DFT results

Task: estimate the HSE06+D3(BJ) result for HgN6 (P21/c, no. 14) (biaxial ε∥ = -0.75%, (100) plane).
Answer: calculated band gap 3.68 eV

Q: What does r²SCAN give for TiVCo4 (F-43m, no. 216)?
A: The calculated band gap is 0.00 eV.

Q: What does HSE give for TaPt3 (Pm-3m, no. 221) (biaxial ε∥ = +1%, (110) plane)?
A: The calculated band gap is 0.00 eV.

Q: What does HSE06@PBE give for LaSn2BiO6 (R-3, no. 148) (+1.5% strain applied along the [11-20] axis) (remark: doubtful: the k-points may have missed a band edge, or a crossing of bands)?
A: The calculated band gap is 2.19 eV.

Task: estimate the GGA-PBEsol result for Sc2In2P3F3 (C2).
Answer: calculated band gap 0.35 eV

Q: What does r²SCAN give for NaCrO2 (C2/m, no. 12)?
A: The calculated band gap is 2.80 eV.

Task: estimate the LDA result for CsKInBi (R3m, no. 160) (2 GPa).
Answer: calculated band gap 0.46 eV

Q: What does vdW-DF2 give for Mg2Pb3S3Se2 (Imm2, no. 44) (biaxial ε∥ = +2%, (001) plane)?
A: The calculated band gap is 0.99 eV.

Task: estimate the HSE result for NiCu6Zn (P4/mmm, no. 123) (biaxial ε∥ = +1.5%, (001) plane).
Answer: calculated band gap 0.00 eV

Task: estimate the HSE result for CuBr2 (Pa-3, no. 205).
Answer: calculated band gap 0.00 eV

Task: estimate the LDA (VWN) result for TaRuCoGa (F-43m, no. 216).
Answer: calculated band gap 0.00 eV

Task: estimate the mBEEF result for In3P2As (Immm, no. 71).
Answer: calculated band gap 0.00 eV

Task: estimate the HSE result for LaCe2Fe3Ge9 (Fmm2, no. 42).
Answer: calculated band gap 0.00 eV

Experiment gives Pb2ScNbO6 (alloy, Pm-3m) a band gap of 3.2 eV (optical absorption edge).
Task: estimate the DD-PBE0 result for cubic Pb2ScNbO6 (Fm-3m) (remark: doubtful: the step to a band edge, which was taken from another method's bands, may not hold here).
Answer: calculated band gap 3.86 eV

Task: estimate the HSE result for Tl2RbAsF6 (Fm-3m) (on the lattice of Cs2RbAsF6).
Answer: calculated band gap 3.63 eV

Q: What does PBEsol+D3(BJ) give for C4H8N2O4 (C2/m, no. 12) (6 GPa)?
A: The calculated band gap is 2.86 eV.

Experiment gives SrZnO2 (Pnma) a band gap of 3.95 eV (nanostructure, optical absorption edge).
Task: estimate the HSE result for SrZnO2 (R-3m) (-1% biaxial strain in the (10-10) plane).
Answer: calculated band gap 3.82 eV

Q: What does HSEsol give for Ca3GdNP2 (Immm, no. 71)?
A: The calculated band gap is 0.87 eV.

When MgGeO3 (Pbca) is measured, the optical gap is 5.68 eV (polycrystal, 295 K, diffuse reflectance).
Q: What does GW (G₀W₀@r2SCAN) give for perovskite MgGeO3?
A: The calculated band gap is 5.74 eV.

Q: What does HSE give for Cs2La2TeSe3 (P3m1) (+3% biaxial strain in the (11-20) plane, other dimensions held)?
A: The calculated band gap is 2.37 eV.

Q: What does MN12-SX give for Hg3ZnSe3Te (Pmm2, no. 25)?
A: The calculated band gap is 0.17 eV.

Task: estimate the HSEsol result for AuZn5 (F-43m, no. 216).
Answer: calculated band gap 0.00 eV

Task: estimate the PBE0 result for C2N4O4Se3 (C2/c).
Answer: calculated band gap 2.74 eV

Q: What does HSE give for Cd7HgS7Se (R3m, no. 160) (+2% strain applied along the [0001] axis)?
A: The calculated band gap is 1.03 eV.